DFT results

At the DFT-PBE level, Hf8O13 (space group R-3, rhombohedral) ((10-10) plane strained biaxially by -1.6%) shows a volume of 13.9 Å³ per atom.
At the DFT-PBEsol level, SnSi5C6 (space group P3m1, trigonal) (P = 6 GPa) shows a mean electron mass of 0.41 electron masses.
At the PET-OMat-S (machine-learned potential) level, Zr2Pd5Zn5 (space group Cm, monoclinic) shows an energy of formation of -0.43 eV per atom.
According to DFT-PBEsol, YLuSi2O7 (space group C2, monoclinic) (remark: without LO-TO splitting) has a top optical phonon of 1073 cm⁻¹.
When unstrained Sb2Te3 (rhombohedral layered tetradymite type, R-3m) is measured, the highest zone-centre phonon is 165.3 cm⁻¹ (single crystal, 300 K, Raman spectroscopy). According to PBE+D3(BJ), Sb2Te3 (space group R-3m, rhombohedral) (+0.75% uniaxial strain parallel to [11-20]) (remark: without LO-TO splitting) has a top optical phonon of 167 cm⁻¹.
According to DFT-PBE, MoNbCN (space group Pm, monoclinic) has an energy of formation of -0.51 eV per atom.
According to MACE-MPA-0 (machine-learned potential), dolomite-type MgCdC2O6 (space group R-3) has an energy of formation of -1.87 eV per atom.
According to DFT-PBEsol, SbBP2 (space group P3m1) has a density of states within about 0.2 eV of the Fermi level of 0.388 states/eV per atom and a mean Fermi velocity of 7.380 10⁵ m/s.
According to PBE+D3(BJ), LuNbSe4 (space group P-6m2, hexagonal) ((0001) plane strained biaxially by -0.5%) has a volume of 23.2 Å³ per atom.
At the DFT-PBE level, SnGeBi4Te8 (space group C2/m) (-0.75% biaxial strain in the (001) plane) shows a density of states within about 0.4 eV of the Fermi level of 0.448 states/eV per atom.
According to PW91, CdBiS2Cl (space group Pnma, orthorhombic) ((100) plane strained biaxially by -3%) has a theoretical smallest direct gap of 2.148 eV.
In the lab, unstrained PtSn4 (Ccce) shows a volume of 23.39 Å³/atom (diffraction). According to DFT-PBEsol, PtSn4 (space group Ccce, orthorhombic) (+1.5% uniaxial strain parallel to [001]) has a volume of 23.6 Å³ per atom.
According to DFT-PBE, SnGeSi4O12 (space group C2) has a volume of 14.2 Å³ per atom.
According to HSE06@PBE, Zr2S3Se (space group P3m1, trigonal) has a theoretical band gap of 1.33 eV.
At the vdW-DF2 level, TiBr3 (space group R-3, rhombohedral) shows a largest spin moment on one atom of 0.918 μB.
At the PET-MAD-S 1.6 (machine-learned potential) level, B2 NiAl ((110) plane strained biaxially by +1.6%) shows a lowest optical phonon at the zone centre (negative if imaginary) of 274.0 cm⁻¹.
According to MS2, ZrAl2Sn (space group Pmm2, orthorhombic) (remark: doubtful) has a mean Fermi velocity of 4.889 10⁵ m/s.
At the DFT-HSE06 level, a sheet of PtSe2 shows an ionization potential of 6.17 eV.
Measurements on unstrained CdS (P63mc) find a band gap of 2.42 eV. According to HSE06@PBE, greenockite (CdS) (shear strain of +4.5% between the [0001] and [1-100] directions) has a theoretical smallest direct gap of 2.060 eV.
At the MACE-MPA-0+D3(BJ) (machine-learned potential) level, AgBiSbI (space group R3m, rhombohedral) shows a shear modulus (Hill average) of 5.94 GPa, a Young's modulus (Hill average) of 16.56 GPa, an elastic constant C11 of 42.28 GPa, an elastic constant C12 of 20.73 GPa, an elastic constant C13 of 18.90 GPa and an elastic constant C33 of 33.54 GPa.
According to PBE+D3(BJ), CaPTe3 (space group R-3) has an energy of formation of -0.55 eV per atom.
As measured, unstrained MnN (theta-MnN, tetragonally distorted NaCl type, I4/mmm) has an ordered moment of 3.3 μB (for Mn, 300 K, neutron powder diffraction). At the DFT-PBEsol level, MnN (space group P6_3mc, hexagonal) (+2% (0001) biaxial strain, out-of-plane dimension fixed) shows a density of states within about 0.2 eV of the Fermi level of 0.840 states/eV per atom, a mean Fermi velocity of 2.724 10⁵ m/s, a spin polarisation near the Fermi level of -39.70 %, a largest spin moment on one atom of 1.331 μB, an energy relative to the unstrained cell of 11.35 meV/atom and a mean in-plane stress, positive in tension of 9.204 GPa.
According to WC, Mo6GaP (space group Pm-3, cubic) has a density of states within about 0.2 eV of the Fermi level of 0.439 states/eV per atom.
When Be12Ta (I4/mmm) is measured, the Young's modulus is 310 GPa (ceramic, 298 K). According to DFT-PBE, Be12Ta (space group I4/mmm, tetragonal) has a density of states within about 0.4 eV of the Fermi level of 0.183 states/eV per atom, a shear modulus (Hill average) of 143.6 GPa, a Young's modulus (Hill average) of 319.7 GPa, an elastic constant C11 of 378.2 GPa, an elastic constant C12 of -7.13 GPa and an elastic constant C13 of 60.58 GPa.
According to PET-MAD-S 1.6 (machine-learned potential), ZnGa2S4 (space group P1, triclinic) has a volume of 20.9 Å³ per atom.
At the DFT (LDA) level, WZ AlAs shows a lowest optical phonon at the zone centre (negative if imaginary) of 69.07 cm⁻¹.
According to DFT-PBE, Mg2CdPI2Cl (space group P4/mmm, tetragonal) (-1% uniaxial strain parallel to [001]) has a lattice constant a of 5.692 Å, a lattice constant c of 5.792 Å, a density of 4.259 g/cm³, a mean distance to the nearest neighbour of 2.846 Å, a shortest distance from Cl to its first shell of neighbours of 2.846 Å and a longest distance from Cl to its first shell of neighbours of 2.846 Å.
At the DFT-PBE level, Zr2Si2SO7 (space group Cm, monoclinic) shows a theoretical smallest direct gap of 3.116 eV.
At the DFT-PBE level, Mg2GeSiO6 (space group R3, rhombohedral) shows a theoretical band gap of 4.41 eV.
At the SevenNet-0 (machine-learned potential) level, Cd2SSe (space group P-6m2, hexagonal) ((0001) plane strained biaxially by -1.2%) shows an energy relative to the unstrained cell of 2.069 meV/atom and a mean in-plane stress, positive in tension of -1.239 GPa.
At the PBE+D3(BJ) level, ZrCl4 (space group C2/c, monoclinic) shows a static permittivity of 6.1.
At the DFT-PBEsol level, CuGaO2 (space group R3m, rhombohedral) shows a density of states within about 0.2 eV of the Fermi level of 0.358 states/eV per atom and a mean Fermi velocity of 1.792 10⁵ m/s.